Calculated properties

r2SCANh gives In2Se5 [Cc] a calculated energy gap of 2.0 eV.
Measurements on Nb4GaS8 (cubic lacunar spinel, F-43m) at ambient pressure find a band gap of 0.13 eV (single crystal, 300 K, infrared reflectivity). r²SCAN gives lacunar spinel Nb4GaS8 (at 2 GPa) a calculated energy gap of 0.0 eV.
N12-SX predicts that In2Al3P3S3 [Pmm2] has a calculated energy gap of 2.5 eV.
HSE06+D3(BJ) predicts that C6H2B2Cl2O4 [P-1] has a calculated energy gap of 4.5 eV.
r²SCAN gives CdScPdNi [P4/nmm] a calculated energy gap of 0.0 eV.
As measured, MgSiO3 (enstatite, Pbca) at ambient pressure has a band gap of 8.8 eV (300 K, normal-incidence specular reflectance). HSE06 predicts that post-perovskite magnesium metasilicate (at 3 GPa) has a calculated energy gap of 7.3 eV.
r²SCAN gives MoRuCo [P63/mmc] (+2.25% uniaxial strain along [1-100], other dimensions held) a calculated energy gap of 0.0 eV.
PBEsol+DMFT predicts that RuPt2AgAl4 [R-3m] has a calculated energy gap of 0.0 eV.
PBEsol+DMFT predicts that NiAgF4 [Cmmm] has a calculated energy gap of 0.0 eV.
r2SCAN-L predicts that Mg2NiLi [Fm-3m] has a calculated energy gap of 0.0 eV.
HSE06 gives ordered PbS0.625Se0.125Te0.25 [P2/m] a calculated energy gap of 0.7 eV.
HSE06 predicts that ZnPbF6 [P-3] has a calculated energy gap of 2.7 eV.
HSE03 gives NiCuPt [Imma] (at 4.5 GPa) a calculated energy gap of 0.0 eV.
r²SCAN gives Mo2IrCo5 [Amm2] (+1.5% shear, axes [010] and [100]) a calculated energy gap of 0.0 eV.
optB88-vdW predicts that LaPtPb2Si [I4mm] (uniaxially strained by +2.4% along [110], zero transverse strain) has a calculated energy gap of 0.0 eV.
In experiments on Ar (Fm-3m), the band gap is 14.16 eV (limit of the j=3/2 exciton series). PBEsol+D3(BJ) gives hcp argon [P6_3/mmc] a calculated energy gap of 8.6 eV.
In the lab, Bi2O3 (P-421c) shows a band gap of 2.58 eV (β, indirect). DD-r2SCANH gives Bi2O3 [P-421c] a calculated energy gap of 3.0 eV.
B3LYP predicts that Pb3CdS2Se2 [R-3m] has a calculated energy gap of 1.5 eV.
PBEsol predicts that RhSn [P213] (at 1.5 GPa) has a calculated energy gap of 0.0 eV.
SOGGA gives NdMg2La [Fm-3m] (remark: not the ground state) a calculated energy gap of 0.0 eV.
rVV10 predicts that C7H6N2S8 [C2] (remark: doubtful: a missing or small moment may come from starting with too little spin, or none) has a calculated energy gap of 0.0 eV.
HSE06 predicts that NiSeTe [P213] (at 5 GPa) has a calculated energy gap of 0.0 eV.
SOGGA11 gives Nb5MoSn2 [P-4m2] (-2% biaxial strain in the (001) plane) a calculated energy gap of 0.0 eV.
Measurements on unstrained SbO2 (Pna21) find a band gap of 3.26 eV (powder, UV-vis absorption at room temperature). GW (G₀W₀@r2SCAN) predicts that SbO2 [C2/c] (on the lattice of BiO2) has a calculated energy gap of 3.1 eV.
PBEsol gives stannite Cu2HgSiTe4 (+2% uniaxial strain parallel to [100]) (remark: doubtful: the gap is so narrow that the bands may be crossed or inverted) a calculated energy gap of 0.0 eV.
HSE06 gives HgMnCl6 [C2/m] a calculated energy gap of 1.4 eV.
DD-r2SCANH predicts that C14H16Cl2N2O6 [P-1] (ε_biax = +2.4% in the (100) plane, all other strains zero) has a calculated energy gap of 4.3 eV.
v2-sregTM gives CoPd4Zn [P4/mmm] (at 3 GPa) a calculated energy gap of 0.0 eV.
In experiments on unstrained Au5Sn (R32), the band gap is 0 eV (a metal, no gap). PBEsol gives ζ′-Au5Sn (+1.5% shear, axes [0001] and [1-100]) a calculated energy gap of 0.0 eV.
GW (G₀W₀@PBEsol) gives C14H8O2 [P2_1/c] a calculated energy gap of 4.6 eV.
HSE06+D3 predicts that Hf2TiS4Se2 [Cm] ((001)-plane biaxial strain: +1%) has a calculated energy gap of 1.1 eV.
HSEsol gives Ta3O8 [Pmma] (uniaxially strained by +1.5% along [010], zero transverse strain) a calculated energy gap of 0.0 eV.